Simulation summary

Compound	Symmetry	System	Functional	Remark	Mean atomic volume [Å^3/atom]	experimental value
Sn<sub>3</sub>Ge<sub>3</sub>Se<sub>2</sub>Te<sub>4</sub>	Cm	-	PBE0	-	29.0	-
Hg<sub>2</sub>Zn<sub>3</sub>S<sub>3</sub>Te<sub>2</sub>	R3m	-	MACE-MPA-0 (machine-learned potential)	-	26.5	-
MgZnO<sub>2</sub>	R3m	-1% biaxial strain in the (0001) plane	PET-OMAD-S (machine-learned potential)	-	11.7	-
LuTaO<sub>4</sub>	Cmcm	-	r2SCAN+D3(BJ)-ATM	-	15.4	LuTaO4 (P2/c): volume 11.92 Å³/atom (diffraction)
H<sub>2</sub>HgF<sub>4</sub>	C2/m	at 3 GPa	rVV10	-	10.9	-
Ca2InIO6	R3	-	LC-ωPBE	-	15.3	-
ZrNiCuAl	P6<sub>3</sub>mc	-	r2SCAN+rVV10	-	14.7	-
Na2MgH4	I4/mmm	-	PET-OMat-S+D3(BJ) (machine-learned potential)	-	11.8	-
CsVTeSe<sub>2</sub>	P-1	-	GGA-PBEsol	-	31.4	-
ScZrCo2	Cmmm	-	HSE06 hybrid DFT	-	16.7	-
HfGa<sub>2</sub>Al	I4/mmm	-	GGA-PBEsol	-	16.5	-
ScCo<sub>2</sub>Sn	Fm-3m	at 10 GPa	GGA-PBEsol	-	13.5	ScCo2Sn (Fm-3m) at ambient pressure: volume 14.81 Å³/atom (diffraction)
AuS<sub>2</sub>	Pa-3	-	r2SCAN meta-GGA	-	19.6	-
CdHg<sub>2</sub>ZnTe<sub>4</sub>	R3m	-	PBE0	-	33.6	-
Cu<sub>2</sub>ZrP<sub>2</sub>	P-3m1	+1.5% uniaxial strain along [0001]	r2SCAN meta-GGA	-	15.5	-
Ti<sub>5</sub>Cr	P-1	-	HSE06 hybrid DFT	-	16.1	-
Hf<sub>2</sub>ZrTiN<sub>4</sub>	Pmmm	-	GGA-PBEsol	-	11.0	-
A15 Nb3Si	Pm-3n	-0.5% uniaxial strain along [110]	HSE06 hybrid DFT	doubtful: the cells may differ in a second way, such as a distortion that only some of them made, so their differences needn't come from the stated change	16.4	unstrained Nb3Si (Pm-3m): volume 18.79 Å³/atom (diffraction)
AgPtCu	P4/nmm	-	optB88-vdW	-	15.0	-
Ga<sub>2</sub>AlNP<sub>2</sub>	I-4m2	-1.5% uniaxial strain along [001]	r2SCAN+rVV10	-	16.8	-
Pt<sub>6</sub>Zn<sub>2</sub>N	P4/mmm	-	GGA-PBEsol	-	14.2	-
Ge<sub>3</sub>Si<sub>7</sub>	R3m	+0.75% biaxial strain in the (0001) plane	r2SCAN meta-GGA	-	21.1	-
ScAlN<sub>2</sub>	I4<sub>1</sub>/amd	+0.75% biaxial strain in the (001) plane	GGA-PBEsol	-	10.0	-
LaCo2B2	I4/mmm	at 6 GPa	HSE06 hybrid DFT	-	12.5	-